Calculated properties

At the r2SCAN level, NaTi9Ta3C8O6 [P31m] shows a density of 6.14 g/cm³, a cohesive energy of 7.07 eV/atom and a states at Fermi level of 0.199 per eV per atom.
According to r2SCAN, Zr4As2O13 [C2] has a formation energy of -2.7 eV/atom.
At the band alignment (HSE06, as a correction to r2SCAN+rVV10) level, the (100) Ag3TaTe4 surface [P-43m] (against: TiO2) shows a barrier for electrons from rutile TiO2 by HSE06 at the most stable face of 2.17 eV, a barrier for holes from rutile TiO2 by HSE06 of -3.66 eV and a limiting barrier from rutile TiO2 by HSE06 of -3.66 eV.
According to r2SCAN, Cs4MgIn2As4 [Pccm] has a density of 4.35 g/cm³, an energy above competing phases of 21 meV/atom and a cohesive energy of 2.54 eV/atom.
At the r2SCAN level, Lu2MgHfAs4 [I4/mmm] shows a density of 8.13 g/cm³, an energy above competing phases of 27 meV/atom, a cohesive energy of 4.81 eV/atom and a states at Fermi level of 0.07 per eV per atom.
At the r2SCAN level, the (010) ordered MgTe0.5S0.5 surface [Pnma] shows an ionization potential of 5.8 eV.
According to RPBE, the (100) ZrNi8InGa6 surface [P4/mmm] has an adsorption energy of C by RPBE of 0.98 eV.
At the PBEsol level, KSbS2 [P2/c] shows a calculated least direct gap of 1.53 eV. When KSbS2 (C2/c) is measured, the band gap is 1.67 eV (polycrystal, 300 K, database entry flagged as not calculated).